DFT results

Formula & Symmetry & Method & Remark & Result & measured \\
\hline
PaNS & P4/nmm & r2SCAN+SOC & - & valence spin splitting 0.00 meV; valence spin splitting coefficient α 0.00 eV Å; conduction spin splitting 0.00 meV; conduction spin splitting coefficient α 0.00 eV Å & - \\
CaAgScSe3 & Cmcm & r²SCAN & - & volume 23.0 Å³ per atom & - \\
C14H16N14Zn & C2/m & r2SCAN+rVV10 & - & volume 10.5 Å³ per atom & volume = 10.85 Å³/atom (293 K, diffraction) \\
CaCl2F2 & C2/m & HSE06 & - & calculated least direct gap 4.27 eV; calculated band gap with spin-orbit coupling 4.26 eV & - \\
AgPdTe & F-43m & r²SCAN & - & volume 21.5 Å³ per atom & - \\
ZnIn2Bi & R3m & r2SCAN+rVV10 & - & nearest neighbours (Zn–In) 2.82 Å; nearest neighbours (Zn–Bi) 2.99 Å & - \\
Cd2ZrF8·6H2O & C2/c & r2SCAN+rVV10 & - & bulk over shear modulus 2.88; longitudinal sound speed 4.58 km/s; transverse sound speed 2.23 km/s; mean sound speed 2.51 km/s; Debye temperature 354 K; minimum lattice thermal conductivity 1.1 W/(m K) & - \\
ThSbSe & P4/nmm & r2SCAN+rVV10 & - & mean Bader basin volume (Th) 22.7 Å³; mean Bader basin volume (Sb) 27.6 Å³; mean Bader basin volume (Se) 29.4 Å³ & - \\
UCoH6 & R-3m & HSE06 & - & calculated band gap 0.45 eV & - \\
C20H18O2 & P-1 & r2SCAN+rVV10 & - & distance to the next valence band 0.00 eV & - \\
LiNp2VO8 & Cmmm & r²SCAN & - & volume 12.1 Å³ per atom & - \\
Rb4OsO4 & I4/m & r²SCAN & - & cohesive energy with spin-orbit coupling 3.87 eV/atom & - \\
Cs3KS4 & Immm & r2SCAN+rVV10 & - & volume 36.7 Å³ per atom & - \\
SrMg2In4 & I4/mmm & r²SCAN & - & quadrupole coupling size (Mg) 4.90 MHz; highest NQR line (Mg) 1.47 MHz; field gradient Vzz (In) 2.38 ×10²¹ V/m²; field gradient's asymmetry (In) 0.26; quadrupole coupling size (In) 44.4 MHz; highest NQR line (In) 7.36 MHz & - \\
AgMnPaS4 & Imma & r²SCAN & - & distance to the next valence band of its spin 0.00 eV & - \\
HfZrNiP & P2_1/m & r²SCAN & metallic, and in good metals electrons carry most of the heat & bulk over shear modulus 1.70; longitudinal sound speed 5.76 km/s; transverse sound speed 3.31 km/s; mean sound speed 3.68 km/s; Debye temperature 431 K; minimum lattice thermal conductivity 1.1 W/(m K) & - \\